Computed values

| Crystal | Space group | measured | Method | Result |
|---|---|---|---|---|
| potassium lithium hafnium selenide (K2Li2HfSe4) | C2/m, no. 12 | - | HSE06 hybrid DFT | calculated band gap 1.90 eV |
| calcium tantalum niobium oxide (Ca2TaNbO7) | Cm, no. 8 | - | SevenNet-0 (machine-learned potential) | modulus of rigidity (Hill average) 27.00 GPa; VRH Young's modulus 73.15 GPa; maximum zone-centre phonon frequency ω_max of the modelled cell 855.1 cm⁻¹; mixing enthalpy with respect to C2/m Ca2Nb2O7 and C2/m Ca2Ta2O7 0.087 meV per atom; Poisson's ratio (Hill) 0.355; polycrystalline longitudinal sound velocity 5.322 km s⁻¹ |
| sodium aluminum phosphide (Na3AlP2) | Ibam, no. 72 | volume = 22.63 Å³/atom (diffraction) | r2SCAN meta-GGA | mean atomic volume 22.3 Å^3/atom |
| barium indium hydride (BaIn2H2) | P-3m1, no. 164 | - | HSE06 hybrid DFT | bulk modulus B 35 GPa |